Simulation summary

When AsB3O6 (space group C2) is calculated with WC (remark: doubtful: it includes the strain energy of another functional's geometry), the formation energy per atom is -2.12 eV atom⁻¹. When InFe2P (space group P2_1) is calculated with DFT (PBEsol), the magnetization M is 0.55 μ_B/atom. We ran rSCAN on SrPbLi2H6 (space group P4/mmm) (on the lattice of Li2BaSrH6) and found that its theoretical energy gap is 0.69 eV. When Sc2YAlO6 (space group R3) is calculated with DFT (PBE) (remark: doubtful), the directional harmonic mean hole mass ⟨1/m_h*⟩⁻¹ is 2.323 m_e. When fcc indium is calculated with TPSS, the average DOS within approximately ±0.2 eV of the Fermi level is 0.462 states/eV per atom, the average v_F is 14.50 10⁵ m/s, the single-crystal elastic constant C11 is 43.26 GPa, the single-crystal elastic constant C12 is 43.18 GPa and the single-crystal elastic constant C44 is 13.43 GPa. When monoclinic AlGaO3 (space group C2/m) is calculated with DFT-LDA, the theoretical energy gap is 3.22 eV. In the lab, AlGaO3 (alloy, R-3c) shows a band gap of 6.45 eV (film, XPS energy-loss onset). When a 2D slab of cupric oxide (CuO) (on the lattice of SnO) is calculated with HSE06 hybrid DFT (remark: doubtful: this k-mesh is coarse for a metal), the workfunction is 6.20 eV. When WPBr (space group P-6m2) (on the lattice of WPCl) is calculated with PBE+D3(BJ), the average DOS within approximately ±0.2 eV of the Fermi level is 0.748 states/eV per atom. We ran DFT (PBEsol) on ordered Ge0.3125Si0.6875 (space group Pm) (+1% biaxial strain in the (001) plane, other dimensions held) and found that its average electron effective mass is 0.27 m_e. When MgAg4Sn (space group F-43m) is calculated with SevenNet-0 (machine-learned potential), the VRH shear modulus G is 17.24 GPa, the Young's modulus (Voigt–Reuss–Hill average) is 47.88 GPa, the single-crystal elastic constant C11 is 87.17 GPa, the single-crystal elastic constant C12 is 64.10 GPa and the single-crystal elastic constant C44 is 22.56 GPa. We ran SevenNet-0+D3(BJ) (machine-learned potential) on PtHfS4 (space group P2/m) (-1.2% biaxial strain in the (100) plane) and found that its lowest zone-center optical phonon frequency (negative if imaginary) is 42.53 cm^-1. When B8 aluminum arsenide is calculated with DFT-LDA, the average DOS within approximately ±0.2 eV of the Fermi level is 0.199 states/eV per atom and the average v_F is 6.729 10⁵ m/s.